Simulation summary

## wurtz-stannite CdCu$_{2}$S$_{4}$Si
MS2 results
volume: 19.1 Å³/atom
measured: volume = 19.24 Å³/atom (diffraction)

## terbium iron garnet (Tb$_{3}$Fe$_{5}$O$_{12}$)
revPBE results
volume: 12.3 Å³/atom
measured: volume = 12.02 Å³/atom (diffraction)

## YAB (YAB) (No. 155)
vdW-DF3-opt2 results
volume: 9.1 Å³/atom
measured: volume = 9.03 Å³/atom (diffraction)

## CsCl-type CdTm
AM05 results
volume: 24.1 Å³/atom
measured: volume = 24.21 Å³/atom (diffraction)

## hexaindium heptasulfide (No. 11)
vdW-DF-cx results
volume: 22.7 Å³/atom
measured: volume = 22.86 Å³/atom (diffraction)

## wakefieldite (cerium vanadate)
vdW-DF3-opt2 results
volume: 14.3 Å³/atom
measured: volume = 14.83 Å³/atom (diffraction)

## Ba$_{2}$O$_{18}$Te$_{3}$V$_{4}$ (No. 15)
r²SCAN results
volume: 15.3 Å³/atom
measured: volume = 15.09 Å³/atom (293 K, diffraction)

## B$_{8}$Cd$_{12}$Ge$_{17}$O$_{58}$ (No. 81)
revPBE+D3 results
volume: 11.3 Å³/atom
measured: volume = 11.02 Å³/atom (293 K, diffraction)

## SrHfO3 (Pnma)
RPBE results
volume: 14.3 Å³/atom

## Bi$_{2}$O$_{6}$Sr (No. 162)
vdW-DF2 results
volume: 17.4 Å³/atom
measured: volume = 15.77 Å³/atom (diffraction)

## tetragonal TlSe (I4/mcm)
r²SCAN+rVV10 results
volume: 28.3 Å³/atom
measured: volume = 28.02 Å³/atom (diffraction)

## GeIn$_{2}$Na$_{2}$S$_{6}$ (No. 9)
HSE results
volume: 26.1 Å³/atom
measured: volume = 25.07 Å³/atom (293 K, diffraction)

## K4Si23 (Pm-3n)
RPBE results
volume: 21.0 Å³/atom
measured: volume = 20.24 Å³/atom (diffraction)

## PrNi (Cmcm)
r²SCAN-L results
volume: 22.8 Å³/atom
measured: volume = 22.06 Å³/atom (diffraction)

## zinc-blende copper(I) chloride
r²SCAN+D4 results
volume: 18.9 Å³/atom
measured: volume = 19.90 Å³/atom (diffraction)

## orthorhombic FeLuO$_{3}$
GGA-PBEsol results
volume: 10.7 Å³/atom
measured: volume = 10.94 Å³/atom (diffraction)